According to DFT (r2SCAN), NaYPd6O8 (Pm-3) has an E$_{form}$ of -1.3 eV per atom.
In the lab, Sc2O3 (Ia-3) shows a cohesive energy of 7.07 eV per atom (heats of formation). In the lab, Sc2O3 (cubic, Ia-3) shows a density of 3.864 g/cm³ (298 K). According to DFT (r2SCAN), Sc2O3 (R-3c) has a mass density of 3.93 g/cm3, a signed distance to the hull of all other phases (positive above) of 38 meV/atom and a crystal binding energy relative to isolated atoms of 7.12 eV per atom.
According to r2SCAN+rVV10, Sr2Bi2Se5 (P-3m1) has a mass density of 6.15 g/cm3, a signed distance to the hull of all other phases (positive above) of 36 meV/atom and a crystal binding energy relative to isolated atoms of 3.77 eV per atom.
According to hybrid DFT (HSE06), tetragonal Au$_2$GaAlS$_4$ (I$\bar{4}$) has a mean atomic volume of 21 Å3/atom.
In experiments on TiO (Fm-3m), the volume is 9.89 Å³/atom (diffraction). At the r2SCAN, at 300 K with vibrations level, epsilon-titanium monoxide shows a r2SCAN volume at 300 K including vibrational effects of 10.37 Å3/atom.
At the DFT (r2SCAN) level, the monoclinic Ti$_2$VO$_5$(001) surface (C2/c) shows an E$_{surf}$ of 1.4 J/m2.
At the r2SCAN+rVV10 level, trigonal BaAg$_2$Se$_2$ (P$\bar{3}$m1) shows an E$_{form}$ of -1.0 eV per atom.
At the hybrid DFT (HSE06) level, Cu2ZnSiTeSe3 (P1) shows a calculated bandgap of 1.8 eV.
According to r2SCAN+DMFT at 600 K with a fixed double counting, paramagnetic, Y4CoTe (Pnma) has a charge gap of the paramagnetic DMFT solution of 0.0 eV, a DMFT mass renormalization of 1.05, a DMFT electronic specific heat coefficient per formula unit of 13.4 mJ/(mol K²), a largest instantaneous local magnetic moment along one axis from DMFT of 1.42 μ_B and a largest long-time local moment (z component, paramagnetic DMFT) of 0.10 μ_B.
According to DFT (r2SCAN), monoclinic AgGa$_2$Te$_3$I (Cm) has a bulk modulus of 26 GPa.
According to the RPA on a reaction (on r2SCAN's orbitals, with some energies from r2SCAN), monoclinic TaNbO$_4$ (C2/m) (reaction: anode_Li) (remark: from its rivals) has a RPA average voltage vs. Li down to 0.05 V of 0.98 V.
According to DFT (r2SCAN), the tetragonal Ba$_4$OF$_6$(201) surface (P4$_2$/nmc) has an ionisation energy of 4.3 eV.
According to hybrid DFT (HSE06), rhombohedral Mg$_4$HgS$_5$ (R3m) has a calculated direct band gap of 2.28 eV, a mass density of 3.26 g/cm3 and a signed distance to the hull of all other phases (positive above) of 23 meV/atom.
According to DFT (r2SCAN), tetragonal ScHf$_4$TaGe$_4$ (P4/m) has a mass density of 11.08 g/cm3, a signed distance to the hull of all other phases (positive above) of 39 meV/atom, a crystal binding energy relative to isolated atoms of 6.01 eV per atom and a density of states at the Fermi level of 0.58 per eV per atom.
According to G₀W₀@r2SCAN, orthorhombic Cs$_3$AuSn$_4$ (Pmmn) (start: r²SCAN, carriers: electrons) has a m$_e$* (G0W0, lightest direction) of 0.35 m_0, an electron effective mass m* from one-shot GW along the axis of largest mass of 1.08 m_0, an electron DOS effective mass (G0W0) of 0.82 m_0, an assured DOS mass m$_d$* for electrons from G₀W₀ of 0.82 m_0, a G₀W₀ conduction-band complexity factor of 2 and an assured n-type complexity factor calculated with G0W0 of 2.
At the DFT (r2SCAN) level, the orthorhombic Cu$_2$HgSe$_2$S(010) surface (Cmc2$_1$) shows an E$_{surf}$ of 0.3 J/m2.
At the DFT (r2SCAN) level, the tetragonal LaPd$_2$Ga$_2$(112) surface (P4/nmm) shows an E$_{surf}$ of 1.1 J/m2.
At the DFT (r2SCAN) level, the (110) surface of half-Heusler LiZnAs (F-43m) shows an E$_{surf}$ of 0.6 J/m2.
At the DFT (r2SCAN) level, the (110) surface of cubic K2SiH6 (Fm-3m) shows an E$_{surf}$ of 0.2 J/m2.
At the DFT (PBEsol) level, orthorhombic Sm$_2$MgRh$_2$ (Immm) shows an energy to promote an f electron to empty band states (Hubbard-I limit) of 5.2 eV.
At the DFT (r2SCAN) level, ZrTiCu (I4mm) shows a mass density of 6.52 g/cm3, a signed distance to the hull of all other phases (positive above) of 16 meV/atom, a crystal binding energy relative to isolated atoms of 4.86 eV per atom and a density of states at the Fermi level of 0.49 per eV per atom.
Experimentally, SbO2 (phase not stated) has a cohesive energy of 4.1853 eV per atom (0 K). At the diffusion Monte Carlo on cohesion (with LDA's fixed nodes) level, beta-SbO2 (C2/c) shows an atomisation energy per atom calculated with diffusion QMC of 4.29 eV per atom.
At the r2SCAN+DMFT at 600 K with a fixed double counting, paramagnetic level, FeCo6 (C2/m) shows a charge gap of the paramagnetic DMFT solution of 0.0 eV, a largest instantaneous local magnetic moment along one axis from DMFT of 2.58 μ_B and a largest long-time local moment (z component, paramagnetic DMFT) of 2.24 μ_B.
At the r2SCAN+U level, rhombohedral CoSnF$_6$ (R$\bar{3}$) shows a mass density of 4.51 g/cm3 and a signed distance to the hull of all other phases (positive above) of -73 meV/atom.